With hybrid DFT (HSE06), we obtain for L10 manganese aluminum (-0.8% biaxial strain in the (110) plane) (remark: doubtful) a volume of 15.0 Å³ per atom.
With DFT-PBEsol, we obtain for AuNbTa3 (space group No. 8) a density of states within about 0.4 eV of the Fermi level of 0.888 states/eV per atom, a shear modulus (Hill average) of 64.78 GPa, a Young's modulus (Hill average) of 175.8 GPa, a highest zone-centre vibration of the computed cell of 210.1 cm⁻¹, an energy of mixing from Ta4Au and Nb4Au in the I4/m structure of -0.499 meV/atom and a Poisson's ratio (Hill average) of 0.356.
Calculations on YCuOSe (space group P4/nmm) (at 5 GPa) with PET-OMat-S (machine-learned potential) yield a volume of 15.7 Å³ per atom.
Calculations on AgCd2Nb (space group No. 123) with DFT (r2SCAN) yield a formation energy of 0.05 eV per atom.
With DFT-PBEsol, we obtain for Se2TlY (space group No. 166) a highest zone-centre vibration of the computed cell of 197.3 cm⁻¹.
With r²SCAN+D3(BJ), we obtain for Nb6VZr5 (space group No. 44) (remark: doubtful: it includes the strain energy of another functional's geometry) a formation energy of 0.12 eV per atom.
Calculations on AuCuIn4Sc6 (space group No. 139) with hybrid DFT (HSE06) yield a volume of 21.2 Å³ per atom.
With r²SCAN+D3(BJ)-ATM, we obtain for SrCaTi2O6 (space group R3) a formation energy of -3.40 eV per atom.
With EAM (force field), we obtain for Mo2WAl (space group Fm-3m) (remark: without LO-TO splitting) a highest zone-center phonon of 270 cm⁻¹.
Calculations on Ag5Sn (space group No. 5) (-3% biaxial strain in the (100) plane) with hybrid DFT (HSE06) (remark: doubtful: this method may have relaxed the cell to another structure than the given one) yield a density of states within about 0.2 eV of the Fermi level of 0.216 states/eV per atom, an energy relative to the unstrained cell of 12.62 meV/atom and a mean in-plane stress, positive in tension of -4.013 GPa.
Calculations on Cd6S5Se (space group P31m) with SevenNet-0 (machine-learned potential) yield a bulk modulus of 50 GPa.
With DFT (r2SCAN), we obtain for MgPb2Sn2S5 (space group Imm2) a density of 5.738 g/cm³, a mean distance to the nearest neighbour of 2.783 Å, a lattice constant a of 4.023 Å, a lattice constant b of 5.823 Å, a lattice constant c of 20.66 Å and a mean distance from the S site to its 6 nearest neighbours of 2.898 Å.
Calculations on CuAu-ordered CuInS2 (space group P-4m2) with DFT-PBEsol yield a shear modulus (Hill average) of 26.43 GPa, a Young's modulus (Hill average) of 71.08 GPa, an elastic constant C11 of 123.9 GPa, an elastic constant C12 of 41.35 GPa, an elastic constant C13 of 64.80 GPa and an elastic constant C33 of 97.07 GPa.
With DFT-PBEsol, we obtain for CsNa2BiBr6 (space group R3) (-1.2% biaxial strain in the (0001) plane) a lowest optical phonon at the zone centre (negative if imaginary) of 29.81 cm⁻¹, a mean electronic relative permittivity of 3.521, a long-wavelength refractive index (mean over directions) of 1.876 and a birefringence (extraordinary less ordinary index) of -0.010.
With DFT-PBEsol, we obtain for BiLu2O8Sb (space group No. 5) (remark: doubtful) a mean electronic relative permittivity of 5.796 and a long-wavelength refractive index (mean over directions) of 2.408.
When Al0.4Ga0.6N (alloy, P63mc) is measured, the thermal conductivity is 25 W/(m K) (300 K, 0.7 um thick HVPE film on sapphire, 3-omega). Calculations on Al2Ga3N5 (space group No. 119) (at 2 GPa) with PET-OMAD-S (machine-learned potential) yield a mean lattice thermal conductivity at 300 K of 94.17 W/(m K), a lattice thermal conductivity across the c axis at 300 K of 112.9 W/(m K) and a mean lattice thermal conductivity at 300 K with a single isotope of each element of 101.8 W/(m K).
Measurements on unstrained Pd (Fm-3m) find a volume of 14.75 Å³/atom (diffraction). Calculations on palladium (-1.5% biaxial strain in the (111) plane) with DFT-PBEsol yield a volume of 14.3 Å³ per atom.
With DFT-PBEsol, we obtain for Cd2HgSSe2 (space group No. 8) a bulk modulus of 54 GPa.
Calculations on Be3MgSeTe3 (space group R3m) (-0.8% uniaxial strain along [0001]) with hybrid DFT (HSE06) (remark: without LO-TO splitting) yield a highest zone-center phonon of 548 cm⁻¹.
Calculations on CrC (space group Fm-3m) (-1.6% biaxial strain in the (110) plane) with DFT-PBEsol yield a density of states within about 0.2 eV of the Fermi level of 1.042 states/eV per atom, a mean Fermi velocity of 2.939 10⁵ m/s, a spin polarisation near the Fermi level of 30.62 %, a largest spin moment on one atom of 0.519 μB, an energy relative to the unstrained cell of 6.760 meV/atom and a mean in-plane stress, positive in tension of -8.272 GPa.
Calculations on AsLaPd (space group No. 109) with AM05+SOC yield a density of states within about 0.2 eV of the Fermi level of 0.493 states/eV per atom.
Calculations on BaO (space group P63/mmc) (at 2 GPa) with DFT (r2SCAN) yield a volume of 24.1 Å³ per atom.
With hybrid DFT (HSE06), we obtain for PbMgS2 (space group R-3m) a theoretical band gap of 1.39 eV.
With rVV10, we obtain for Hf2PtSe6 (space group R-3) an elastic constant C13 of 16.12 GPa, an elastic constant C33 of 37.96 GPa, an elastic constant C44 of 9.71 GPa and a Poisson's ratio (Hill average) of 0.291.